Calculated properties

| crystal | symmetry | theory | remark | cell volume per atom [Å^3/atom] | lab value |
|---|---|---|---|---|---|
| rhombohedral FePd | R-3m, #166 | MEAM (force field) | - | 13.7 | - |
| tetragonal Hf2SnSiO8 | I-4m2, #119 | MACE-MPA-0 (machine-learned potential) | - | 12.3 | - |
| Sc3Ga2N5 | I4/mmm | DFT (r2SCAN) | - | 10.7 | - |
| ScGa2Al3N6 | C2/m | DFT-PBE | - | 9.4 | - |
| Nowotny–Juza LiZnP | - | PET-OMAD-S (machine-learned potential) | - | 15.2 | volume = 16.08 Å³/atom (diffraction) |
| monoclinic NbSbO5 | Cc, #9 | MACE-MPA-0 (machine-learned potential) | - | 12.4 | - |
| MgGeO3 ilmenite | - | MACE-MPA-0 (machine-learned potential) | - | 10.1 | volume = 9.67 Å³/atom (diffraction) |
| tetragonal Ba2ZrHfO6 | P4/mmm, #123 | DFT-PBEsol | - | 14.4 | - |
| trigonal SnSi3 | P3m1, #156 | GFN1-xTB (tight binding) | - | 24.1 | - |
| orthorhombic MnZnCoGaN | Pmmm, #47 | PET-OMat-S (machine-learned potential) | - | 12.1 | - |
| trigonal PtSb2 | P-3m1, #164 | DFT-PBEsol | - | 23.3 | PtSb2 (Pa-3): volume = 22.28 Å³/atom (diffraction) |
| monoclinic Li4MgZnSiGeO8 | Pm, #6 | vdW-DF | - | 11.3 | - |
| zinc-blende GaSb | F-43m | DFT (LDA) | - | 27.8 | - |
| Sn4Si3GeO16 | Pmm2 | MACE-MPA-0+D3(BJ) (machine-learned potential) | - | 10.3 | - |
| hcp Tb | P63/mmc, #194 | DFT-PBE | not the ground state | 32.5 | volume = 31.97 Å³/atom (diffraction) |
| tetragonal RbNaClI | P4mm, #99 | DFT-PBEsol | - | 36.8 | - |